Calculations on a (01-6)-oriented surface of ZnCr2F12 [P-1] with r²SCAN+rVV10 yield a surface energy of 0.19 J/m².
With r²SCAN+D4, we obtain for a (012)-oriented surface of C6O3N6 [P21] a surface energy of 0.13 J/m².
Calculations on Li2RuO3 [C2/m] with hybrid DFT (HSE06) yield an energy of formation of -1.61 eV per atom.
With hybrid DFT (HSE06), we obtain for ordered MoTe0.5Se1.5 [P3m1] a calculated band gap of 1.09 eV. Experimentally, MoTe0.5Se1.5 (alloy, P63/mmc) has an optical gap of 1.42 eV (1 layer, photoluminescence peak).
Calculations on MgV5O10 [P1] with G0W0 from HSE06 yield a least direct gap within one spin by G0W0 from HSE06 of 2.09 eV, a splitting of the conduction edge between the spins by G0W0 from HSE06 of 0.30 eV, a band gap by G0W0 from HSE06 of 1.93 eV and a splitting of the valence edge between the spins by G0W0 from HSE06 of 2.71 eV.
Calculations on Li3BiZn2O6 [C2/m] with DFT (r2SCAN) yield a bulk modulus of 109 GPa.
Calculations on CaCd2As2 [P-3m1] with r²SCAN+rVV10 yield a density of 5.78 g/cm³, an energy above competing phases of -87 meV/atom and a cohesive energy of 2.94 eV/atom. In the lab, it shows a density of 5.74 g/cm³ (CaAl2Si2 type, X-ray density, X-ray diffraction).
Calculations on La2O2Te [I4/mmm] with hybrid DFT (HSE06) yield a calculated band gap of 2.77 eV.
Calculations on a (101)-oriented surface of ReNi [P4/mmm] with DFT (r2SCAN) yield a surface energy of 2.55 J/m².
Calculations on Bi2CoFeO6 [R3] with hybrid DFT (HSE06) yield a calculated least direct gap of 3.04 eV, a density of 8.92 g/cm³ and an energy above competing phases of 86 meV/atom.
Calculations on a (010)-oriented surface of CuPS [Pnma] with DFT (r2SCAN) yield a surface energy of 0.56 J/m².
With DFT (r2SCAN), we obtain for a (210)-oriented surface of double perovskite Ba2ScOsO6 a surface energy of 1.47 J/m².
With DFT (r2SCAN), we obtain for Li2SrSnSe4 [I-42m] a net moment of 0.00 μB per atom.
Calculations on VTcGa [I4mm] with DFT (r2SCAN) yield a density of 8.66 g/cm³, an energy above competing phases of 18 meV/atom, a cohesive energy of 4.99 eV/atom and a states at Fermi level of 0.32 per eV per atom.
Calculations on Pb8Te [R-3m] with hybrid DFT (HSE06) yield a calculated band gap of 0.00 eV.
Calculations on PdSe2I [Pmma] with optB86b-vdW yield an energy of formation of -0.20 eV per atom.